DFT results

Q: What does r2SCAN+SOC give for the neutral Sn vacancy (V$_{Sn}$) (site 1 of 5) in PdAu$_3$Cu$_3$Sn$_5$ intermetallic [Cm] (36-atom supercell, referenced to the pure elements) (remark: doubtful: it includes the strain energy of another functional's geometry)?
A: The ΔE$_f$ is 1.42 eV.

Q: What does DFT (PBEsol) give for Zr$_3$RhGa$_5$ intermetallic [P$\bar{6}$2m] (remark: without LO-TO splitting)?
A: The highest Γ-point phonon frequency is 242 cm-1.

Task: estimate the DFT (PBEsol) result for the silver lanthanum oxide AgLaO$_2$ [R$\bar{3}$m].
Answer: single-crystal elastic constant C44 8.66 GPa and ν$_{VRH}$ 0.390

Task: estimate the r2SCAN+D3(BJ) result for the (11$\bar{2}$0) δ-Pd$_2$Al$_3$ surface (6.3-Å-thick slab) (remark: doubtful: the k-mesh, or the interpolation on it, may be too coarse).
Answer: D(E) averaged from about 0.2 eV below to about 0.2 eV above E$_F$ 0.443 states/eV per atom

Q: What does vdW-DF3-opt1 give for the neutral Sn self-interstitial (Sn$_{i}$) in tin silicide SnSi$_2$ [P2/m] (silicon-rich, 24 atoms/cell) (remark: doubtful: it includes the strain energy of another functional's geometry)?
A: The ΔE$_f$ is 1.66 eV.

Task: estimate the vdW-DF-C09 result for a 2D sheet of tantalum vanadium molybdenum oxide TaVMo$_2$O$_{11}$ [R3m] (number of layers: 2).
Answer: cleaving energy 0.73 J/m2

Task: estimate the HISS result for LiSrHTa$_2$O$_7$ [Ama2].
Answer: theoretical largest E$_g$ near the Fermi energy 4.669 eV and theoretical HOMO-LUMO gap 4.669 eV

Task: estimate the PBEsol+DMFT result for the niobium gallium carbide Nb$_3$GaC [Cmcm].
Answer: highest long-lived on-site d-electron moment in the paramagnetic (PM) phase 0.062 μB, max. instantaneous d moment 1.708 μB and quasiparticle mass renormalization 1.093

Task: estimate the HSE12s result for the (10$\bar{1}$0) face of strontium platinum gallium germanide Sr$_3$PtGa$_3$Ge$_2$ [P$\bar{6}$2m] (12.4-Å-thick slab).
Answer: D(E) averaged from about 0.2 eV below to about 0.2 eV above E$_F$ 0.441 states/eV per atom

Q: What does HSE06 hybrid DFT give for Sn substituting for Bi (site 2 of 2) in SrBiO3 [C2/c] (1 in 8)?
A: The theoretical largest E$_g$ near the Fermi energy is 0.652 eV and the theoretical HOMO-LUMO gap is 0.000 eV.

Task: estimate the r2SCAN meta-GGA result for CuWO$_3$F$_2$ [P2$_1$/m].
Answer: a-axis length 3.690 Å, lattice parameter b 9.608 Å and unit-cell edge length c 5.218 Å
Measurements on it find a = 5.223, b = 9.599, c = 3.67 Å (cell quoted from ICSD 60759, on the paper's own axes).

Task: estimate the r2SCAN+rVV10 result for a Cl atom occupying a Ge lattice site (Cl$_{Ge}$) in cubic inverse perovskite Ca$_3$GeO (1-in-8 replacement) (remark: doubtful: the k-mesh, or the interpolation on it, may be too coarse).
Answer: substitution energy E$_{sub}$ 1.04 eV